According to r2SCAN-L, 312 MAX phase Ti3GeC2 has a net magnetization of 0.0 μB/atom.
At the r2SCAN+D3 level, CeWO4Cl (space group Pc, monoclinic) shows a net magnetization of 0.1 μB/atom.
According to revPBE+D3, VAu2 (space group Cmcm, orthorhombic) (remark: in its own antiferromagnetic order) has a net magnetization of 0.0 μB/atom.
At the r2SCAN0 level, Mn3Al2Si3O12 (space group Ia-3d, cubic) (remark: in its own antiferromagnetic order) shows a net magnetization of 0.0 μB/atom.
According to r2SCAN meta-GGA, Yb2CdS4 (space group Fd-3m) (remark: in its own antiferromagnetic order) has a net magnetization of 0.0 μB/atom.
At the HSEsol level, CuSiO3·H2O dioptase (remark: in its own antiferromagnetic order) shows a net magnetization of 0.0 μB/atom.
At the DFT (PBE) level, CsCl-type GdRh shows a net magnetization of 3.5 μB/atom. Experiment gives GdRh (phase not stated) a saturation moment per atom of 3.3 μB (4.2 K).
According to r2SCAN+D4, hcp Gd (space group P63/mmc) has a net magnetization of 7.9 μB/atom. In the lab, it shows a saturation moment per atom of 7.63 μB (hcp).
According to rev-vdW-DF2, Zr3Al (space group Pm-3m) has a net magnetization of 0.0 μB/atom.
According to SCAN, L12 CrPt3 (space group Pm-3m) has a net magnetization of 0.8 μB/atom. Experiment gives it a saturation moment per atom of 0.545 μB (Cu3Au type, 0 K, ordered state).
At the HSE06+D3 level, CePt2 (space group Fd-3m) (remark: in its own antiferromagnetic order) shows a net magnetization of 0.0 μB/atom.
At the DFT (PBE) level, Ba2CuTeO6 (space group C2/m) (remark: it relaxed far from the starting structure; in its own antiferromagnetic order) shows a net magnetization of 0.0 μB/atom.
At the vdW-DF3-opt2 level, AlB2-type CrB2 (space group P6/mmm) (remark: in its own antiferromagnetic order) shows a net magnetization of 0.0 μB/atom.
According to PBE0, magnetoplumbite (PbFe12O19) has a net magnetization of 0.6 μB/atom. When it is measured, the saturation moment per atom is 0.581 μB (M-type hexaferrite).
At the rVV10 level, CsTi3Bi5 (space group P6/mmm) shows a net magnetization of 0.0 μB/atom.
According to vdW-DF2, half-Heusler GdPdBi (remark: in its own antiferromagnetic order) has a net magnetization of 0.0 μB/atom.
According to PBE+U, LiFePO4 (space group Pnma, orthorhombic) (remark: in its own antiferromagnetic order) has a net magnetization of 0.0 μB/atom. When it is measured, the saturation moment per atom is 0.6286 μB (orthorhombic olivine, single crystal, in a saturating field, 5 K, pulsed-field magnetization).
At the DFT (PBE) level, C14 ScMn2 (space group P63/mmc) (remark: in its own antiferromagnetic order) shows a net magnetization of 0.0 μB/atom.
At the r2SCANh level, rock salt SmS (space group Fm-3m, cubic) (valence configuration includes 4f) shows a net magnetization of 3.0 μB/atom.
At the B3LYP level, V5Ge3 (space group I4/mcm, tetragonal) (remark: in its own antiferromagnetic order) shows a net magnetization of 0.0 μB/atom.
At the HSE06 hybrid DFT level, CsGdCdSe3 (space group Cmcm, orthorhombic) (remark: in its own antiferromagnetic order) shows a net magnetization of 0.0 μB/atom.
According to vdW-DF2, KEuPSe4 (space group P21/m) (remark: in its own antiferromagnetic order) has a net magnetization of 0.0 μB/atom.
According to r2SCAN0, cubic CrN (remark: in its own antiferromagnetic order) has a net magnetization of 0.0 μB/atom.
According to optB88-vdW, K2Mn(SO4)2·2H2O (space group P-1) (remark: in its own antiferromagnetic order) has a net magnetization of 0.0 μB/atom.